{"compound": "antifluorite Na2Te", "system": "+0.8% uniaxial strain along [111]", "method": "DFT-PBE", "calculated band gap [eV]": 2.00}
{"compound": "La2CNIBr", "system": "isolated sheet", "method": "DFT-PBE", "remark": "doubtful", "work function Φ [eV]": 4.90}
{"compound": "CdSiCS", "space_group": "P3m1, trigonal", "system": "-0.5% uniaxial strain along [0001]", "method": "DFT-PBEsol", "lowest zone-centre optic mode frequency (negative when imaginary) [cm-1]": 78.83}
{"compound": "TiNbCSi", "space_group": "R3m, rhombohedral", "method": "PET-MAD-S 1.6 (machine-learned potential)", "formation energy [eV atom⁻¹]": -0.70}
{"compound": "Ni12Sn3Sb", "space_group": "Pmm2", "method": "DFT-PBEsol", "crystal density [g/cm³]": 9.879, "average nearest-neighbor distance ⟨d_NN⟩ [Å]": 2.530, "lattice constant a [Å]": 4.214, "cell parameter along the b axis [Å]": 5.262, "unit-cell edge length c [Å]": 8.961, "mean distance d_avg of the 12 nearest atoms from the Ni site [Å]": 2.597}
{"compound": "TaWC2", "space_group": "P4/mmm", "system": "-1.5% biaxial strain in the (001) plane", "method": "PET-OMAD-S (machine-learned potential)", "lowest zone-centre optic mode frequency (negative when imaginary) [cm-1]": -132.3}
{"compound": "TiCd", "space_group": "P4/nmm, tetragonal", "method": "LAK", "formation energy [eV atom⁻¹]": -0.02}
{"compound": "FeCl2", "space_group": "C2/m", "observed": "FeCl2 (R-3m): saturation moment per atom 1.467 μB (single crystal, in a saturating field, 4.2 K, saturation magnetisation above the metamagnetic transition)", "method": "HSEsol", "remark": "not the ground state", "magnetization M [μ_B/atom]": 0.00}
{"compound": "InAl3P3As", "space_group": "Pmm2, orthorhombic", "method": "DFT (LDA)", "remark": "doubtful: it includes the strain energy of another functional's geometry", "formation energy [eV atom⁻¹]": -0.46}
{"compound": "Nb3AsP2", "space_group": "Cm, monoclinic", "system": "Cm order with 42% unlike pairs", "method": "revTPSS", "N(E) within ~0.4 eV of E_F [states/eV per atom]": 0.276}
{"compound": "Ba2BiTaO6", "space_group": "Amm2", "method": "DFT (r2SCAN)", "atomic volume [Å^3/atom]": 16.9}
{"compound": "Be2Ge", "space_group": "Fm-3m, cubic", "system": "+0.75% biaxial strain in the (110) plane", "method": "MACE-MPA-0 (machine-learned potential)", "atomic volume [Å^3/atom]": 12.8}
{"compound": "Sc4GaN5", "space_group": "R-3m, rhombohedral", "method": "DFT-PBEsol", "remark": "doubtful: the gap is so narrow that the bands may be inverted", "harmonic mean of the directional hole effective masses [m_0]": 0.625}
{"compound": "AgNiPI", "space_group": "R3m, rhombohedral", "method": "PET-OMat-S (machine-learned potential)", "K_0 [GPa]": 60}
{"compound": "NbMo3Se8", "space_group": "Pmm2, orthorhombic", "method": "vdW-DF2", "remark": "doubtful", "N(E) within ~0.4 eV of E_F [states/eV per atom]": 0.276}
{"compound": "NaAg3I4", "space_group": "P-43m, cubic", "method": "DFT-PBE", "electron effective mass [m_0]": 0.22}